First-principles data

PBEsol run on W₂Mo₃ [C2/m, monoclinic] finished: volume = 15 Å³/atom
LDA run on diamond cubic Si [Fd-3m] finished: volume = 20 Å³/atom; vs expt.: volume 20.02 Å³/atom (300 K, diffraction)
PBEsol run on SnGe [P3̄m1, trigonal] finished: volume = 29 Å³/atom
r²SCAN+D3(BJ)-ATM run on MgZn4O5 [Imm2] finished: volume = 12 Å³/atom
PBEsol run on Sr2PbO4-type cadmium stannate finished: volume = 13 Å³/atom; vs expt.: volume 12.51 Å³/atom (diffraction)
PET-MAD-S 1.6 (machine-learned potential) run on Cs₂Pt₃S₄ [Fmmm, orthorhombic] finished: volume = 28 Å³/atom; vs expt.: volume 26.22 Å³/atom (diffraction)
PBEsol run on Fe2Mn [P-3m1] (remark: not the ground state) finished: volume = 10 Å³/atom
PBEsol run on MgZnAl₄O₈ [F4̄3m, cubic] finished: volume = 10 Å³/atom
PBE run on SiGe₅N₈ [I4̄, tetragonal] finished: volume = 11 Å³/atom
PET-MAD-S 1.6 (machine-learned potential) run on Al5SbPAs3 [Cm] finished: volume = 24 Å³/atom
rev-vdW-DF2 run on ZnCdHg₁₀Te₁₂ [P1, triclinic] finished: volume = 32 Å³/atom
PBE+U run on cubic perovskite strontium hafnate finished: volume = 14 Å³/atom
PBEsol run on Ta₃Ge₄Si₂ [C2, monoclinic] finished: volume = 15 Å³/atom
SevenNet-0 (machine-learned potential) run on MgCdZn₂O₄ [I4̄2m, tetragonal] finished: volume = 13 Å³/atom
PBE run on PtCoO2 [R-3m] finished: volume = 11 Å³/atom
PET-OMat-S (machine-learned potential) run on Pb₅Se₃Te₂ [C2/m, monoclinic] finished: volume = 32 Å³/atom
MACE-MPA-0 (machine-learned potential) run on bcc vanadium finished: volume = 13 Å³/atom; vs expt.: volume 13.86 Å³/atom (diffraction)
MACE-MPA-0 (machine-learned potential) run on Pr₂InGe₂ [P4/mbm, tetragonal] finished: volume = 25 Å³/atom; vs expt.: volume 24.66 Å³/atom (diffraction)
MACE-MPA-0 (machine-learned potential) run on InAlO₃ [Cc, monoclinic] finished: volume = 16 Å³/atom
PBE run on BaHgO₂ [R3̄m, rhombohedral] finished: volume = 25 Å³/atom; vs expt.: BaHgO2 (P6322): volume 20.59 Å³/atom (diffraction)
r²SCAN run on delta′-niobium nitride [P6₃/mmc, hexagonal] finished: volume = 11 Å³/atom; vs expt.: volume 10.55 Å³/atom (diffraction)
SevenNet-l3i5 (machine-learned potential) run on Mn₃ReNi₈In₄ [Pm3̄m, cubic] finished: volume = 14 Å³/atom
PBEsol run on Sr₆SnGeO₂ [P4/mmm, tetragonal] finished: volume = 26 Å³/atom
PBEsol run on low cristobalite (silica) finished: volume = 15 Å³/atom; vs expt.: volume 14.11 Å³/atom (10 K, diffraction)